Computed values

Formula & Symmetry & System & Method & Remark & Result & experiment \\
\hline
LiVF$_6$ & C2/m & -2.4% strain applied along the [001] axis & DFT (r2SCAN) & - & ε(0) 7.4 & - \\
KAgTl$_2$O$_2$ & Cm & - & EV93 & - & directionally averaged hole effective mass (harmonic mean) 1.192 m_e & - \\
VNi$_2$Pd & P4/mmm & - & r2SCAN+rVV10 & - & volume 12.1 A^3/atom & - \\
PdNiO$_2$ & R$\bar{3}$m & +1% equibiaxial strain in (0001) & WC & - & softest optical mode frequency at q = 0 (negative if unstable) 143.5 cm-1 & - \\
GaAlB$_2$N$_4$ & Pm & - & DFT (PBEsol) & - & conduction-band effective mass 0.79 m_e & - \\
InB3P2Sb2 & P-4m2 & - & hybrid DFT (HSE06) & - & bulk elastic modulus 105 GPa & - \\
Ge$_2$SSe$_3$ & Cm & -3.6% equibiaxial strain in (001) & SevenNet-l3i5+D3(BJ) (machine-learned potential) & - & energy difference ΔE with respect to the unstrained lattice 14.25 meV per atom; mean in-plane stress σ$_∥$ (positive = tensile) -2.491 GPa & - \\
LaYPt$_2$ & Amm2 & biaxially strained by +1.6% in the (001) plane, cell otherwise fixed & r2SCAN+SOC & - & density of states within about 0.2 eV of the Fermi energy 0.655 states/eV per atom; mean carrier speed at the Fermi energy 4.540 10⁵ m/s; energy difference ΔE with respect to the unstrained lattice 7.695 meV per atom; mean in-plane stress σ$_∥$ (positive = tensile) 3.143 GPa & - \\
WAlO$_4$ & C2/m & - & PET-OMat-S (machine-learned potential) & doubtful & volume 10.6 A^3/atom & volume = 9.78 Å³/atom (diffraction) \\
spinel magnesium orthogermanate & - & - & BLYP & - & softest optical mode frequency at q = 0 (negative if unstable) 196.5 cm-1 & - \\
InGa4AsSb4 & R3m & - & PET-OMat-S (machine-learned potential) & metallic, and in good metals electrons carry most of the heat; the lattice part leaves out scattering by electrons, so may be too high & softest optical mode frequency at q = 0 (negative if unstable) 28.71 cm-1; average lattice thermal conductivity at 300 K 6.632 W/mK; phonon thermal conductivity perpendicular to the c-axis at 300 K 7.655 W/mK; mean κ$_{lat}$ of the monoisotopic crystal at T = 300 K 6.696 W/mK & - \\
AuCu$_2$SbS$_4$ & I$\bar{4}$2m & -2% strain applied along the [001] axis & DFT (r2SCAN) & - & volume 20.6 A^3/atom & - \\
AlPS$_3$Se & P1 & +1.6% equibiaxial strain in (001) & hybrid DFT (HSE06) & - & calculated smallest valence-to-conduction band gap at the same k-point 3.213 eV & - \\
BaBSe$_3$ & P1 & fixed BaBS$_3$ cell & DFT (PBEsol) & doubtful & ε(0) 10.7 & - \\
MgTiN2 & R-3m & - & MS1 & - & heat of formation -1.43 eV per atom & - \\
CaCu$_2$AgZn$_2$ & P$\bar{3}$m1 & - & HSE03 & without LO-TO splitting & ω$_{max}$(Γ) 190 cm-1 & - \\
Ga$_2$Al$_3$N$_5$ & Imm2 & - & DFT (r2SCAN) & - & volume 10.8 A^3/atom & - \\
Mn$_2$FeIn & F$\bar{4}$3m & - & DFT (PBEsol) & not the ground state & bulk elastic modulus 159 GPa & - \\
NbW$_4$VC$_6$ & P$\bar{6}$m2 & - & DFT (PBEsol) & - & heat of formation -0.22 eV per atom & - \\
HfO2 & P42/nmc & at 5 GPa & PET-OMat-S+D3(BJ) (machine-learned potential) & - & average lattice thermal conductivity at 300 K 6.012 W/mK; phonon thermal conductivity perpendicular to the c-axis at 300 K 6.338 W/mK; c-axis lattice thermal conductivity at 300 K 5.360 W/mK; mean κ$_{lat}$ of the monoisotopic crystal at T = 300 K 6.020 W/mK & HfO2 (monoclinic, P21/c) at ambient pressure: thermal conductivity = 1.67 W/(m K) (311 K); HfO2 (phase not stated) at ambient pressure: thermal conductivity = 1.14 W/(m K) (298 to 698 K), thermal conductivity = 1.73 W/(m K) (ceramic, density 9.0 g/cm3) \\
CaScCu$_2$Pb$_2$ & P$\bar{3}$m1 & biaxially strained by +1.5% in the (0001) plane, cell otherwise fixed & vdW-DF3-opt2 & doubtful & energy difference ΔE with respect to the unstrained lattice 4.341 meV per atom & - \\
CaAuZn$_2$Si & I4mm & -3.6% strain applied along the [100] axis & DFT-LDA & - & calculated band gap 0.00 eV & - \\
Pb$_3$ZnSSe$_3$ & Amm2 & - & DFT (PBEsol) & - & heat of formation -0.48 eV per atom & - \\
YNiGe & P6$_3$/mmc & - & DFT (PBEsol) & - & bulk elastic modulus 107 GPa & - \\
NbRuIrCo & Pmmm & 3 GPa & HISS & - & density of states within about 0.2 eV of the Fermi energy 0.404 states/eV per atom; mean carrier speed at the Fermi energy 6.640 10⁵ m/s & - \\
Ti$_2$SiGeO$_8$ & I$\bar{4}$m2 & fixed Hf$_2$SiGeO$_8$ cell & DFT (r2SCAN) & - & calculated band gap 2.54 eV & - \\
SnGe$_2$Si$_2$ & R3m & - & PET-OMAD-S (machine-learned potential) & - & bulk elastic modulus 64 GPa & - \\
LaTi$_2$Mn$_3$ & P4/mmm & - & DFT (PBEsol) & - & density of states within about 0.2 eV of the Fermi energy 1.148 states/eV per atom; spin polarization P close to the Fermi level -36.25 %; G$_{Hill}$ 33.05 GPa; modulus of elasticity (Hill average) 88.21 GPa; elastic constant C$_{11}$ 174.3 GPa; elastic constant C$_{12}$ 66.27 GPa & - \\
Mg$_4$BiAsN$_6$ & Cm & fixed Mg$_4$BiSbN$_6$ cell & DFT (PBEsol) & doubtful & mean high-frequency relative permittivity 6.399; static refractive index n(0) averaged over directions 2.530 & - \\
GePb$_8$C & R3m & - & DFT (PBEsol) & - & density of states within about 0.2 eV of the Fermi energy 0.389 states/eV per atom & - \\
Lu2RuAgC & P4/mmm & - & hybrid DFT (HSE06) & - & calculated band gap 0.00 eV & - \\
Pt2CuGa & Fmmm & - & hybrid DFT (HSE06) & - & density of states within about 0.4 eV of the Fermi energy 0.184 states/eV per atom & - \\